Calculated properties

BLYP run on AuNiSn₂ [P3̄m1], on the lattice of PtAuSn2 finished: mean density of states in a window of roughly ±0.2 eV centred on EF = 0.583 states/eV per atom, mean Fermi speed = 5.935 10⁵ m/s
PBEsol run on IrNi₄Pt₃Si₈ [Pm], -0.8% uniaxial strain along [100] finished: longest Si bond length in the first coordination shell = 2.856 Å, mean transverse normal strain = 0.233 %
r2SCAN run on CrFe₄Li₅O₁₀ [R3̄m] finished: maximum spin magnetic moment on a single atom = 4.120 Bohr magnetons
SCAN run on AlAs₂Ga [P2/m] finished: mean atomic volume = 23.4 Å3/atom
CHGNet 0.3.0+D3(BJ) (machine-learned potential) run on 1T-hafnium diselenide finished: mean atomic volume = 23.9 Å3/atom
PBE run on Al₂AsSb [R3m] finished: lattice parameter a = 4.230 Å, c = 20.77 Å, crystal density = 3.879 g/cc, avg. NN distance rNN = 2.542 Å, minimum first-shell coordination distance d_min of Al = 2.488 Å, longest Al bond length in the first coordination shell = 2.689 Å
LDA run on MgTe₂Zn [R3m] finished: mean atomic volume = 29.7 Å3/atom
PBE run on HfO₄Zr [P4̄m2] (remark: doubtful) finished: lowest zone-centre optic mode frequency (negative when imaginary) = 54.32 cm-1
MACE-MPA-0 (machine-learned potential) run on CrN₄Zr₃ [R3̄m] finished: lowest zone-centre optic mode frequency (negative when imaginary) = 97.33 cm-1
r2SCAN+D3(BJ) run on 3R-tantalum disulfide, at 2 GPa finished: mean atomic volume = 18.7 Å3/atom [observed: TaS2 (Fmm2) at ambient pressure: volume 35.06 Å³/atom (diffraction)]
PET-OMAD-S (machine-learned potential) run on CN₂Nb₄ [I4/mmm], -1.5% biaxial strain in the (001) plane finished: strain energy = 9.760 meV atom⁻¹, average in-plane normal stress (+ tensile, − compressive) = -9.033 GPa
PBEsol run on Si₄TaTiZr₂ [Pm], +3% uniaxial strain along [100], other dimensions held finished: calculated energy band gap = 0.00 eV
PBEsol run on manganese gallium nitride [P4/mmm] (remark: not the ground state) finished: net magnetic moment μ = 0.00 Bohr magnetons per atom
PET-MAD-S 1.6 (machine-learned potential) run on C₃N₈Si₃ [Pm] finished: mean atomic volume = 8.2 Å3/atom
HSE06@PBE run on Mo₂S₃Se, isolated sheet, +2.4% biaxial strain in its plane finished: calculated energy band gap = 1.56 eV
PBE0@PBE run on Mg₃Te₄Zn [P4̄3m], +2% biaxial strain in the (111) plane finished: calculated energy band gap = 3.06 eV
r2SCAN run on O₆RuSnSr₂ [I4/m] finished: calculated energy band gap = 0.15 eV
PBEsol run on Ge₂SSe [P2₁/m] finished: hole effective mass (harmonic mean over directions) = 0.465 m_0
PET-OMAD-S (machine-learned potential) run on Br₅Cl₅Cs₂Sn₄ [Cm] (remark: without LO-TO splitting) finished: top zone-centre optical mode = 228 cm-1
PBEsol run on CoMoRuW [Pmmm] finished: lattice parameter a = 3.730 Å, unit-cell parameter b = 3.802 Å, c = 3.825 Å, crystal density = 13.46 g/cc, avg. NN distance rNN = 2.663 Å
r2SCAN run on TaNb3Si3Ge [Pm], +1.2% uniaxial strain along [001] finished: mean density of states in a window of roughly ±0.2 eV centred on EF = 0.379 states/eV per atom, strain energy = 1.306 meV atom⁻¹, uniaxial stress (tension positive) = 2.117 GPa
LDA run on GaIn₃ [Cmmm], at 1 GPa (remark: doubtful) finished: mean Fermi speed = 11.10 10⁵ m/s
HSE06@PBE run on AsBr₉Cs₃Sb [P3m1], on the lattice of Cs3SbAsI9 finished: calculated energy band gap = 3.01 eV
r2SCAN run on Cd₄SeTe₅Zn₂ [Pmm2], +0.8% biaxial strain in the (010) plane finished: hole effective mass (harmonic mean over directions) = 0.221 m_0, strain energy = 0.813 meV atom⁻¹, average in-plane normal stress (+ tensile, − compressive) = 0.620 GPa